Calculated properties

Q: What does PBEsol give for Cr$_{5}$FeSe$_{3}$Te$_{3}$ in #156 (-0.5% biaxial strain in the (0001) plane)?
A: The theoretical VBM–CBM gap is 0.00 eV.

Task: estimate the HSE06@PBE result for MgHgCl4 in P-4m2.
Answer: theoretical VBM–CBM gap 3.68 eV

Task: estimate the HSE06@PBE result for ordered W$_{0.25}$Mo$_{0.75}$O$_{3}$ in #6 (+3% biaxial strain in the (001) plane).
Answer: theoretical VBM–CBM gap 3.42 eV

Task: estimate the HSE06@PBE result for ordered Cd$_{0.5}$Zn$_{0.5}$Se in #115.
Answer: theoretical VBM–CBM gap 1.65 eV
In experiments on Cd0.5Zn0.5Se (alloy, F-43m), the band gap is 2.1 eV (experimental value quoted from Adachi's 2009 compilation).

Task: estimate the PBE+D3(BJ) result for BAlPSb in #160 (at 4 GPa).
Answer: theoretical VBM–CBM gap 0.00 eV

Q: What does LDA give for Ti$_{3}$Se$_{2}$Te$_{4}$ in #156?
A: The theoretical VBM–CBM gap is 0.00 eV.

Task: estimate the PBE0 result for cubic tricesium antimonide (at 1.5 GPa).
Answer: theoretical VBM–CBM gap 1.97 eV
As measured, Cs3Sb (DO3, Fm-3m) at ambient pressure has a band gap of 1.6 eV.

Task: estimate the LDA result for TiGe$_{3}$O$_{8}$ in #12.
Answer: theoretical VBM–CBM gap 1.52 eV

Task: estimate the LDA result for strontium zinc niobate in #164.
Answer: theoretical VBM–CBM gap 2.74 eV

Q: What does PBE give for diniobium pentoxide in #65?
A: The theoretical VBM–CBM gap is 1.54 eV.
As measured, Nb2O5 (amorphous) has a band gap of 3.4 eV.

Task: estimate the HSE06@PBE result for SnMgGe$_{2}$N$_{4}$ in #8 (+2.4% biaxial strain in the (001) plane).
Answer: theoretical VBM–CBM gap 1.88 eV

Q: What does LDA give for a sheet of W2Te3S?
A: The theoretical VBM–CBM gap is 1.21 eV.